Simulation summary

At the PBEsol level, NbAs₂ in C2/m, no. 12 shows a unit cell dimension a of 9.338 Å, a lattice constant b of 3.362 Å, a unit cell dimension c of 7.773 Å, a density of 7.584 g cm⁻³, a mean nearest-neighbour distance of 2.598 Å and a lattice angle β of the conventional cell of 119.4 degrees. In the lab, it shows a = 9.354, b = 3.381, c = 7.799 Å (on the paper's own axes) and a density of 7.41 g/cm³ (monoclinic).